| Formula | Symmetry | Case | Functional | Remark | Result | experiment |
|---|---|---|---|---|---|---|
| GaScBN3 | P3m1 | - | HSEsol | - | calculated smallest direct gap 3.447 eV | - |
| defect pyrochlore AgTaO3 | - | -2.4% biaxial strain in the (110) plane | MACE-MPA-0 (machine-learned potential) | - | volume per atom 14.3 A^3/atom | unstrained AgTaO3 (R3c): volume 12.10 Å³/atom (diffraction) |
| NbMo2N3 | P-6m2 | +1% biaxial strain in the (10-10) plane | RPBE | - | near-Fermi-level density of states (DOS, window half-width ≈ 0.4 eV) 0.445 states/eV per atom | - |
| PtNi3Sn2Si2 | Pm | - | r²SCAN | - | near-Fermi-level density of states (DOS, window half-width ≈ 0.2 eV) 0.279 states/eV per atom | - |
| Ge4S5Se2Te | Cm | - | GGA-PBEsol | - | formation energy -0.18 eV per atom | - |
| CdBi2 | P6/mmm | on the lattice of TlBi2 | revTPSS | - | calculated electronic band gap 0.00 eV | - |
| Pb2HfSnO6 | P4/mmm | - | SevenNet-l3i5 (machine-learned potential) | - | volume per atom 14.2 A^3/atom | - |
| Pt2SSe3 | Pm | - | GGA-PBE | doubtful: it includes the strain energy of another functional's geometry | total energy with respect to the P21/m-ordered phase 2.701 meV/atom | - |
| Cr2NbMoN4 | P3m1 | - | vdW-DF-C09 | - | near-Fermi-level density of states (DOS, window half-width ≈ 0.2 eV) 0.477 states/eV per atom | - |
| Fe6PtNi | P4/mmm | - | PET-OMat-S (machine-learned potential) | doubtful: it relaxed to a cell whose proportions differ from the given one's by over 8% | Voigt–Reuss–Hill shear modulus 49.12 GPa; VRH Young's modulus 131.5 GPa; elastic modulus C11 187.8 GPa; elastic modulus C12 86.13 GPa; elastic modulus C13 128.8 GPa; elastic modulus C33 158.6 GPa | - |
| Ta3Nb2VN6 | P-6 | +1% uniaxial strain along [0001] | GGA-PBE | - | calculated electronic band gap 0.00 eV | - |
| Ba3MgP2O | P4/mmm | - | GGA-PBE | - | harmonic average of the effective mass of holes over crystal directions 0.380 m0 | - |
| W2IrPt | Pmm2 | - | r²SCAN | - | formation energy -0.28 eV per atom | - |
| Hf3ZrO8 | Amm2 | -1% uniaxial strain along [001] | MACE-MPA-0 (machine-learned potential) | - | strain-induced change in total energy 0.961 meV/atom; tension-positive uniaxial stress -2.759 GPa | - |
| Sn3SiGe4 | P3m1 | - | PBE+D3+SOC | - | near-Fermi-level density of states (DOS, window half-width ≈ 0.2 eV) 0.080 states/eV per atom | - |
| SrCaSTe | R3m | -1% uniaxial strain along [0001] | MACE-MPA-0 (machine-learned potential) | - | volume per atom 30.0 A^3/atom | - |
| LiAg3Cl4 | P-43m | -1% biaxial strain in the (001) plane | GFN1-xTB (tight binding) | - | strain-induced change in total energy 0.254 meV/atom; mean biaxial stress (tension positive) -0.163 GPa | - |
| CuCo7 | P4/mmm | - | GGA-PBEsol | - | total magnetic moment per atom 1.44 Bohr magnetons per atom | - |
| CaPbTi2O5S | Amm2 | at 10 GPa | HSE | - | calculated electronic band gap 2.61 eV | - |
| Heusler LiIrGa2 | - | +1.5% biaxial strain in the (001) plane | r²SCAN | - | near-Fermi-level density of states (DOS, window half-width ≈ 0.2 eV) 0.358 states/eV per atom; mean Fermi velocity ⟨vF⟩ 8.618 10⁵ m/s; strain-induced change in total energy 0.773 meV/atom; mean biaxial stress (tension positive) 0.884 GPa | - |
| cubic CsPbBr3 | Pm-3m | - | rSCAN | - | calculated electronic band gap 1.95 eV | - |
| TaNbP2O10 | Pm | - | GGA-PBEsol | - | harmonic average of the effective mass of holes over crystal directions 2.304 m0 | - |
| PbGe2SnTe5 | P3m1 | - | rev-vdW-DF2 | - | volume per atom 30.2 A^3/atom | - |
| Mg3Zn5O8 | Pm | Pm order with 54% unlike pairs | SevenNet-l3i5 (machine-learned potential) | - | formation energy -1.89 eV per atom | - |
| TaNb3O8 | Pmmm | - | SevenNet-0 (machine-learned potential) | without LO-TO splitting | highest phonon wavenumber at q = 0 (without LO–TO splitting) 609 cm⁻¹ | - |
| Sc2Ru3Co3C2 | P-4m2 | - | revPBE | - | near-Fermi-level density of states (DOS, window half-width ≈ 0.2 eV) 0.578 states/eV per atom | - |
| Cd2InVO6 | C2/m | +2% uniaxial strain along [001], other dimensions held | GGA-PBEsol | - | strain-induced change in total energy 4.500 meV/atom; tension-positive uniaxial stress 6.397 GPa | - |
| In2GaAl2Sb5 | Cm | - | PET-MAD-S 1.6 (machine-learned potential) | - | formation energy -0.24 eV per atom | - |
| WMoS3Te | P3m1 | -4.5% biaxial strain in the (0001) plane | LDA | - | volume per atom 17.3 A^3/atom | - |
| TiTaS4 | Cmmm | - | GGA-PBEsol | without LO-TO splitting | highest phonon wavenumber at q = 0 (without LO–TO splitting) 427 cm⁻¹ | - |
| BaCaVO4 | I4mm | on the lattice of SrCaVO4 | GGA-PBEsol | - | total magnetic moment per atom 0.11 Bohr magnetons per atom | - |
| alpha-Cs3Sb2Cl9 | P321 | at 2 GPa | HSE06@PBE | - | calculated electronic band gap 2.72 eV | Cs3Sb2Cl9 (P321) at ambient pressure: optical gap 2.86 eV (single crystal, 295 K, UV-vis absorption edge) |